Cu2InGaSe4 (space group I-4), +2% uniaxial strain along [110]
functional: SevenNet-0 (machine-learned potential)
average volume per atom: 24.1 Å³/atom

beta-antimony dioxide (space group C2/c, monoclinic)
functional: GGA-PBEsol
average volume per atom: 12.8 Å³/atom
observed: volume 12.66 Å³/atom (diffraction)

platinum (Pt)
functional: WC
N(E) within ~0.2 eV of EF: 1.785 states/eV per atom
mean Fermi velocity ⟨vF⟩: 4.339 10⁵ m/s
directionally averaged bare plasma frequency: 8.855 eV
direction-averaged ρλ: 3.464 10⁻¹⁶ Ω m²
observed: plasma energy 5.15 eV (Drude fit by eye to infrared optical constants)

KHgBiBr3Cl3 (space group P1, triclinic)
functional: AM05
remark: doubtful
hole eff. mass (directional harmonic avg.): 2.843 m_e

La2PdCuGe2 (space group P-6m2)
functional: GGA-PBEsol
stiffness matrix element C33: 98.84 GPa
stiffness matrix element C44: 38.84 GPa
directionally averaged bare plasma frequency: 2.907 eV
Drude plasma frequency for light polarized in the basal plane: 3.471 eV
c-axis unscreened plasma energy: 1.120 eV
direction-averaged ρλ: 23.51 10⁻¹⁶ Ω m²

Au2ZnSiS4 (space group I-42m, tetragonal)
functional: r2SCAN+SOC
formation enthalpy: -0.40 eV/atom

CaHfPt2 (space group P4/mmm, tetragonal), on the lattice of CaHfNi2
functional: WC
N(E) within ~0.2 eV of EF: 0.490 states/eV per atom
mean Fermi velocity ⟨vF⟩: 6.409 10⁵ m/s

SrLa2Hg3 (space group P4/mmm)
functional: PBEsol+D3(BJ)
N(E) within ~0.2 eV of EF: 0.965 states/eV per atom